Calculated properties

Q: What does HSE06+BSE give for RbK2LaBr6 (R3, rhombohedral) ((0001) plane strained biaxially by +0.5%) (remark: doubtful)?
A: The binding energy of the lowest Q = 0 exciton is 2.021 eV, the lowest bright exciton energy is 3.780 eV and the refractive index at λ = 589 nm from the Bethe–Salpeter equation is 1.800.

Q: What does LDA give for Sr2MnO3 (Immm) (remark: doubtful: it includes the strain energy of another functional's geometry)?
A: The enthalpy of formation is -2.7 eV/atom.

Q: What does PBEsol give for Cd3Pt4Ga (I4/mmm, tetragonal)?
A: The lowest optical phonon frequency at Γ (imaginary shown as negative) is 63.71 cm-1.

Q: What does optB88-vdW give for Rh2Ge (P-62m, hexagonal) (remark: doubtful: it includes the strain energy of another functional's geometry)?
A: The enthalpy of formation is -0.3 eV/atom.

Task: estimate the r2SCAN result for TiRu2Al3 (P4/mmm).
Answer: bulk resistivity at room temperature 24 μΩ·cm

Task: estimate the PBEsol result for BiSbO3 (Pna21, orthorhombic) ([100] axis strained uniaxially by -1.5%).
Answer: lowest optical phonon frequency at Γ (imaginary shown as negative) 32.75 cm-1, relative permittivity ε_r (electronic contribution, averaged over directions) 5.707 and static refractive index n(0) averaged over directions 2.389

Q: What does r2SCAN give for Sn2S3Se (Imm2)?
A: The enthalpy of formation is -0.5 eV/atom.

Task: estimate the PBEsol result for V2Pd (Fmmm, orthorhombic).
Answer: lowest optical phonon frequency at Γ (imaginary shown as negative) 72.43 cm-1, electron-phonon coupling constant λ 0.679 and electronic MFP λ_e (T = 300 K) 2.995 nm

Q: What does HSE06 give for PdTeSe4 (P2/m, monoclinic)?
A: The calculated energy gap is 0.0 eV.

Task: estimate the WC result for NiAs-type magnesium selenide (P63/mmc, hexagonal) ((0001) plane strained biaxially by +2%).
Answer: energy relative to the unstrained structure 7.084 meV/atom and average in-plane stress (σ_xx + σ_yy)/2 (tensile > 0) 2.750 GPa

Q: What does r2SCAN+rVV10 give for Sc4HfTaCo6 (I4/mmm, tetragonal)?
A: The net magnetization is 0.3 Bohr magnetons per atom.

Q: What does rVV10 give for Sn2TiS2Se4 (P-3m1) (remark: without LO-TO splitting)?
A: The highest-frequency Γ mode without LO–TO splitting is 271 cm-1.

Task: estimate the PBEsol result for Rb2Pd3Se4 (Fmmm, orthorhombic) (remark: doubtful).
Answer: relative permittivity ε_r (electronic contribution, averaged over directions) 7.825 and static refractive index n(0) averaged over directions 2.797

Q: What does HSE06 give for ZrPdZnIn (Imm2, orthorhombic)?
A: The calculated energy gap is 0.0 eV.

Task: estimate the DD-RSH-CAM+SOC result for FeC4O4 (Ibam, orthorhombic).
Answer: calculated E_g^dir 5.190 eV

Task: estimate the r2SCAN result for WRu2Ni (P4/mmm, tetragonal).
Answer: average volume per atom 13 Å³/atom

Q: What does r2SCAN give for Be2Zn2STe3 (P-4m2, tetragonal)?
A: The lowest optical phonon frequency at Γ (imaginary shown as negative) is 50.62 cm-1, the relative permittivity ε_r (electronic contribution, averaged over directions) is 6.997 and the static refractive index n(0) averaged over directions is 2.645.

Task: estimate the HSE06 result for Ti2CuIn (P4/mmm, tetragonal) (fixed Ti2PdIn cell).
Answer: average DOS within approximately ±0.2 eV of the Fermi level 0.444 states/eV per atom and spin polarization P close to the Fermi level 15.45 %

Q: What does PBEsol give for BeAl2SiAs4 (I-42m, tetragonal) (remark: without LO-TO splitting)?
A: The highest-frequency Γ mode without LO–TO splitting is 505 cm-1.

Q: What does SevenNet-0 (machine-learned potential) give for 2H-ScCuO2 (P63/mmc) (-1% uniaxial strain along [1-100])?
A: The average volume per atom is 13 Å³/atom.
In the lab, unstrained ScCuO2 (P63/mmc) shows a volume of 12.79 Å³/atom (250 K, diffraction).

Q: What does HISS give for CaLa2Pd3 (P4/mmm, tetragonal)?
A: The average DOS within approximately ±0.4 eV of the Fermi level is 0.482 states/eV per atom.

Q: What does r2SCAN give for Cd2SnHgS2Te2 (Cm, monoclinic)?
A: The mean separation ⟨d⟩ between mercury and its 4 closest neighbors is 2.723 Å and the mean separation ⟨d⟩ between tin and its 4 closest neighbors is 2.864 Å.

Q: What does r2SCAN give for Mg4SnC2Sb (P-6m2, hexagonal)?
A: The average DOS within approximately ±0.2 eV of the Fermi level is 0.672 states/eV per atom.

Task: estimate the MACE-MPA-0 (machine-learned potential) result for Nb3Cr (Immm, orthorhombic).
Answer: average volume per atom 16 Å³/atom

Task: estimate the PET-OMat-S (machine-learned potential) result for ordered InAs0.8Sb0.2 (I-4, tetragonal) (+2.4% shear deformation between [001] and [110]) (remark: without LO-TO splitting).
Answer: highest-frequency Γ mode without LO–TO splitting 205 cm-1

Task: estimate the vdW-DF-cx result for Pd5Au2Cu (I4/mmm) (remark: doubtful).
Answer: average DOS within approximately ±0.2 eV of the Fermi level 0.925 states/eV per atom

Task: estimate the r2SCAN result for B3As2Sb (Imm2, orthorhombic) ((010) plane strained biaxially by -1.2%).
Answer: average volume per atom 15 Å³/atom

Task: estimate the HSE06 result for aluminum orthoniobate (Pnc2, orthorhombic) ([100] axis strained uniaxially by +2.4%).
Answer: maximum first-shell bond length around aluminum 1.987 Å and ⟨ε_⊥⟩ -0.579 %

Task: estimate the HSE06 result for CsPdBr3 (C2/m, monoclinic) ((100) plane strained biaxially by +1.5%).
Answer: calculated energy gap 2.6 eV

Q: What does r2SCAN give for Ca4MgZnP2As2 (Cm, monoclinic)?
A: The enthalpy of formation is -1.2 eV/atom.

Task: estimate the mBEEF result for Ga2Al2BP5 (R3m, rhombohedral).
Answer: average electron effective mass 0.24 m0

Task: estimate the GW (G0W0 from r2SCAN) result for KNaTl2I4 (P2/m) (+3% uniaxial strain along [100]).
Answer: calculated E_g^dir 4.444 eV